Computed values

Q: What does rVV10 give for Ti2LiO4 spinel (remark: without LO-TO splitting)?
A: The highest-frequency Γ mode without LO–TO splitting is 613 cm^-1.
In the lab, Ti2LiO4 (Fd-3m) shows a highest zone-centre phonon of 625.4 cm⁻¹ (film, 294 K, polarised Raman scattering).

Q: What does HSEsol give for rock-salt EuS [Fm-3m]?
A: The shear modulus of a randomly oriented polycrystal is 39.3 GPa, the aggregate Young's modulus is 95.0 GPa, the isotropic transverse contraction ratio is 0.210, the elastic stiffness constant C11 is 136 GPa, the elastic stiffness constant C12 is 13.7 GPa and the elastic stiffness constant C13 is 13.7 GPa.
In the lab, it shows a C11 of 131 GPa (cubic, 77 K) and a C12 of 11 GPa (cubic, 77 K).

Task: estimate the HSE06 result for NbTbBa2O6 [I4/m].
Answer: heat of formation -3.19 eV per atom

Task: estimate the HSEsol result for kosmochlor (CrNaSi2O6).
Answer: heat of formation -2.75 eV per atom

Task: estimate the LAK result for cubic silver molybdate.
Answer: computed smallest valence-to-conduction band separation at the same k-point 2.56 eV
Experimentally, it has an optical gap of 3.38 eV (the highest of five samples, the lowest being 3.30 eV, at an unstated temperature, by diffuse reflectance, on a powder).

Q: What does MS2 give for BiTl2P2S7 [C2/c]?
A: The heat of formation is -0.41 eV per atom.

Q: What does rev-vdW-DF2 give for Na2SrGeS4 [R3c]?
A: The heat of formation is -1.26 eV per atom.

Task: estimate the r2SCAN+D3 result for corundum-type Nb2Co4O9 (remark: D3 may have made this false).
Answer: unit-cell parameter a 5.133 Å and c-axis length 14.069 Å
In the lab, Nb2Co4O9 (P-3c1) shows a = 5.174, c = 14.146 Å (297 K, diffraction).